| Compound | Symmetry | Case | Functional | Remark | Atomic volume [Å³ per atom] | measured |
|---|---|---|---|---|---|---|
| B4W | No. 71 | - | DFT (r2SCAN) | - | 8.5 | B4W (P63/mmc): volume = 7.42 Å³/atom (diffraction) |
| HfO4Zr | No. 115 | -2% uniaxial strain parallel to [100] | PET-OMAD-S (machine-learned potential) | - | 10.9 | - |
| Ba2O6PbZr | No. 225 | - | DFT (r2SCAN) | - | 15.3 | - |
| In2Mn2N3Cl3 | P-6m2 | - | DFT-PBE | - | 17.1 | - |
| N2S2SiV2 | No. 187 | under biaxial strain of -1.6% in the (0001) plane | r2SCAN+rVV10 | - | 11.2 | - |
| BiSb3SeTe5 | Cm | +2.4% biaxial strain in the (010) plane | PBE+D3(BJ) | - | 32.2 | - |
| Al3AsNP | No. 156 | under biaxial strain of -0.8% in the (0001) plane | DFT-PBEsol | - | 17.4 | - |
| Bi2O6SnZn | No. 146 | +0.5% uniaxial strain parallel to [11-20] | MACE-MPA-0 (machine-learned potential) | - | 14.0 | - |
| Tl2TeO3 | C2/m | - | DFT-PBEsol | - | 20.9 | Tl2TeO3 (Pban): volume = 20.17 Å³/atom (298 K, diffraction) |
| AgCu3O2 | No. 166 | - | PBE+U | doubtful: it relaxed to a cell whose proportions differ from the given one's by over 8% | 15.1 | - |
| fcc Ir | No. 225 | - | CHGNet 0.3.0 (machine-learned potential) | - | 14.6 | volume = 14.15 Å³/atom (diffraction) |
| NbSi4Ti | No. 22 | under biaxial strain of +0.5% in the (100) plane | MACE-MPA-0 (machine-learned potential) | - | 14.6 | - |
| Al4GaSb5 | No. 8 | - | DFT-PBEsol | - | 29.2 | - |
| Ge-I | - | - | LAK | - | 24.3 | volume = 22.63 Å³/atom (298 K, diffraction) |
| Co3Ni2Si10 | No. 12 | -1% uniaxial strain parallel to [100] | DFT (r2SCAN) | - | 12.5 | - |
| rock-salt HgTe | Fm-3m | - | DFT-PBEsol | - | 27.1 | HgTe (F-43m): volume = 33.85 Å³/atom (diffraction) |
| S7SeVW3 | No. 156 | - | rev-vdW-DF2 | - | 18.1 | - |
| MoO9Te2 | No. 65 | - | DFT-PBE | - | 15.0 | - |
| Si3Ti3V2 | No. 193 | - | DFT-PBEsol | - | 14.0 | - |
| AlGaP2 | P-4m2 | - | GFN1-xTB (tight binding) | - | 21.9 | - |
| CN5Nb5Zr | No. 156 | - | DFT (r2SCAN) | - | 11.0 | - |
| AlCu | No. 123 | - | DFT (r2SCAN) | - | 13.1 | AlCu (C2/m): volume = 14.03 Å³/atom (diffraction) |
| N3PSn | No. 38 | - | DFT (r2SCAN) | - | 13.7 | - |
| CNa2SV | No. 187 | - | DFT-PBEsol | - | 19.1 | - |